First-principles data

| compound | space group | system | theory | remark | result | lab value |
|---|---|---|---|---|---|---|
| Mn₂Co₃Al | Cmmm, orthorhombic | (100) plane strained biaxially by +2.25% | r²SCAN | - | volume per atom 11.8 Å^3/atom | - |
| MgZnS2 | Pmc21 | - | PBEsol on HSE06 bands + SOC | - | orientation-averaged electron mobility at 300 K 280.3 cm²/Vs; isotropically averaged hole mobility (T = 300 K) 16.56 cm²/Vs | - |
| RuNi₂Cu | P6̄m2, hexagonal | +1% (112̄0) biaxial strain, out-of-plane dimension fixed | HSE | - | density of states within about 0.2 eV of the Fermi energy 0.636 states/eV per atom; ⟨v_F⟩ 5.199 10⁵ m/s; strain energy 3.319 meV atom⁻¹; ⟨σ_∥⟩ (tension positive) 4.415 GPa | - |
| Ta₂W₃C₂N₃ | P3m1, trigonal | - | r2SCAN+SOC | - | density of states within about 0.2 eV of the Fermi energy 0.205 states/eV per atom | - |
| Pb₄ZnS₃Se₂ | I4mm, tetragonal | - | GGA-PBEsol | - | lowest optical-branch frequency at the BZ center (negative for an imaginary mode) -108.4 1/cm | - |
| Ta2WC2Si | I4mm | - | optB86b-vdW | doubtful: it includes the strain energy of another functional's geometry | E_form -0.17 eV per atom | - |
| BaSrCaS3 | C2/m | - | HISS | doubtful | electron band mass 0.42 mₑ | - |
| HfAgCu4 | F-43m | - | r2SCAN+SOC | - | volume per atom 13.7 Å^3/atom | - |
| Pb₂CdSnTe₄ | P4mm, tetragonal | - | PET-OMAD-S (machine-learned potential) | - | volume per atom 31.2 Å^3/atom | - |
| ordered Hf₀.₇₅Ti₀.₂₅Ir | Imm2, orthorhombic | -1.5% (100) biaxial strain, out-of-plane dimension fixed | GGA-PBEsol | without LO-TO splitting | highest Γ-point phonon frequency 247 1/cm | - |
| BaSrHf2O6 | R3 | +0.75% shear strain between [0001] and [11-20] | GGA-PBEsol | - | strain energy 0.114 meV atom⁻¹; shear component of the stress tensor 0.321 GPa | - |
| Ti₃MoNi₂ | P4/mmm, tetragonal | - | optB88-vdW | - | volume per atom 14.3 Å^3/atom | - |
| Pd4CuSi3 | P4/mmm | - | PET-MAD-S 1.6 (machine-learned potential) | - | isotropic shear modulus μ (Hill approximation) 23.10 GPa; E_Hill 66.08 GPa; elastic stiffness coefficient c11 171.9 GPa; elastic stiffness coefficient c12 148.0 GPa; elastic stiffness coefficient c13 150.4 GPa; elastic stiffness coefficient c33 180.9 GPa | - |
| W | Pm-3n | +1.2% biaxial strain in the (110) plane | HSE | without LO-TO splitting | highest Γ-point phonon frequency 245 1/cm | - |
| Cu2Sb-type MnAlGe | P4/nmm | +1% uniaxial strain along [001] | r2SCAN+rVV10 | - | density of states within about 0.2 eV of the Fermi energy 0.317 states/eV per atom; near-E_F spin polarization 47.90 %; maximum spin magnetic moment on a single atom 2.591 μB; strain energy 1.124 meV atom⁻¹; uniaxial stress (tension positive) 2.386 GPa | unstrained MnAlGe (P4/nmm): ordered moment 1.4 μB (powder, for Mn, neutron diffraction) |
| GaCl₂I | P1̄, triclinic | under an applied pressure of 2 GPa | r2SCAN+D3(BJ) | without LO-TO splitting | highest Γ-point phonon frequency 422 1/cm | - |
| TaWMo₄ | Cmmm, orthorhombic | -3% (010) biaxial strain, out-of-plane dimension fixed | PET-OMat-S (machine-learned potential) | - | lowest optical-branch frequency at the BZ center (negative for an imaginary mode) 148.7 1/cm | - |
| CdZn₃Sn₂O₈ | R3̄m, rhombohedral | - | GGA-PBEsol | - | B_0 159 GPa | - |
| Sn₂TiS₂Se₄ | P3m1, trigonal | - | r2SCAN+D3(BJ) | - | computed band-gap energy 0.49 eV | - |
| La₂OTe₂ | Ibam, orthorhombic | - | r²SCAN | - | volume per atom 28.5 Å^3/atom | - |
| YScInN3 | P3m1 | -0.75% biaxial strain in the (10-10) plane | r²SCAN | - | strain energy 1.887 meV atom⁻¹; ⟨σ_∥⟩ (tension positive) -2.976 GPa | - |
| B6P | R-3m | at 15 GPa | r²SCAN | - | computed band-gap energy 2.72 eV | B6P (boron carbide type, R-3m) at ambient pressure: band gap 3.3 eV (300 K, indirect, E perpendicular to c, optical absorption) |
| KRbCdZn₂Se₄ | Cm, monoclinic | - | HSE | - | computed band-gap energy 2.25 eV | - |
| Cd₂HgSeTe₂ | Cm, monoclinic | strained +3.38% in shear between [001] and [010] | DFT-LDA | - | strain energy 2.350 meV atom⁻¹; shear component of the stress tensor 0.724 GPa | - |